Computed values

At the r2SCAN+rVV10 level, Hf1 N5 P1 Zn3 (Pna2$_{1}$) shows a cell volume per atom of 11.5 Å3/atom.
At the r2SCAN meta-GGA level, MgSe (I4/mcm) shows a cell volume per atom of 27.6 Å3/atom.
According to r2SCAN+rVV10, Bi2 Fe1 Te5 (P2/m) has a cell volume per atom of 30.6 Å3/atom.
At the r2SCAN meta-GGA level, In2 O3 (P2$_{1}$/c) shows a cell volume per atom of 13.3 Å3/atom. Measurements on In2 O3 (R-3c) find a volume of 12.61 Å³/atom (diffraction).
At the r2SCAN+rVV10 level, Se5 Sn1 (P-1) (without spin polarization) shows a cell volume per atom of 26.1 Å3/atom.
According to r2SCAN+rVV10, B6 Bi2 O9 (C2) has a cell volume per atom of 13.6 Å3/atom.
At the r2SCAN meta-GGA level, Na2 Nb2 O1 Sb2 (I4/mmm) shows a cell volume per atom of 21.3 Å3/atom.
According to r2SCAN meta-GGA, Fe3 Ge4 Rh1 Y2 (Ibam) has a cell volume per atom of 16.9 Å3/atom.